compound  space group  system  functional  volume [Å³ per atom]  measured
monoclinic NbHf3O8  P2/m  uniaxial strain ∥ [010]: +3%  PBE  12.7  -
tetragonal Pb2TaSnO6  P4/mmm  -  PBE  14.3  -
orthorhombic CoNi4Si10  Immm  (001)-plane biaxial strain: -1.2%  PBEsol  12.7  -
trigonal PbSiCSn  P3m1  -  rev-vdW-DF2  20.5  -
hexagonal AgInSn2  P-6m2  uniaxial strain ∥ [11-20]: -3%  r²SCAN  26.0  -
orthorhombic TiSi2O6  C222  -  PBEsol  15.6  -
2H delafossite CuInO2  -  -  PET-MAD-S 1.6+D3(BJ) (machine-learned potential)  13.5  CuInO2 (R-3m): volume = 13.60 Å³/atom (diffraction)
TaWMo2S8  Pmm2  -0.8% uniaxial strain along [001]  GFN1-xTB (tight binding)  17.0  -
α-PbO2-type SnO2  Pbcn  -  PET-MAD-S 1.6 (machine-learned potential)  11.9  SnO2 (P42/mnm): volume = 11.92 Å³/atom (diffraction)
orthorhombic Ga3Al3NAs5  Pmm2  -  GFN1-xTB (tight binding)  20.7  -
trigonal ScInAl2As4  P3m1  (0001)-plane biaxial strain: +0.75%  PET-OMAD-S (machine-learned potential)  25.6  -
tetragonal Ca2TiSnO6  P4/mmm  -  PBEsol  12.2  -
MoNbS4  P-6m2  +1.2% biaxial strain in the (0001) plane  PBE+D3(BJ)  18.4  -
tetragonal PbZnGeSe4  I-4  -  PBEsol  28.8  -
CuGaSSe  Cc  -2.4% biaxial strain in the (100) plane  AM05+U  19.3  -
WMo  Amm2  +0.75% uniaxial strain along [010]  PBEsol  15.6  -
Sc2GaN3  I4/mmm  -1.2% uniaxial strain along [001]  PBEsol  10.7  -
cubic K2SnCl6  -  (001)-plane biaxial strain: +1.5%  PET-MAD-S 1.6 (machine-learned potential)  28.2  unstrained K2SnCl6 (Fm-3m): volume = 27.64 Å³/atom (diffraction)
rhombohedral ordered SnS0.5Se0.5  R-3m  -  PBE  26.3  -
monoclinic LaTa3O9  C2/m  uniaxial strain ∥ [010]: -1%  SevenNet-0 (machine-learned potential)  14.4  unstrained LaTa3O9 (Pnma): volume = 12.11 Å³/atom (diffraction)
B2NSb  R3m  -  PET-OMat-S (machine-learned potential)  12.2  -
cubic ordered AgI0.75Cl0.25  Pm-3m  -  PET-MAD-S 1.6+D3(BJ) (machine-learned potential)  26.7  -
beta-Bi2Pd  -  uniaxial strain ∥ [110]: -1.2%  LDA  23.9  unstrained Bi2Pd (I4/mmm): volume = 24.46 Å³/atom (diffraction)
trigonal Sr2H3I  P-3m1  uniaxial strain ∥ [1-100]: +2%  PET-OMat-S (machine-learned potential)  20.3  -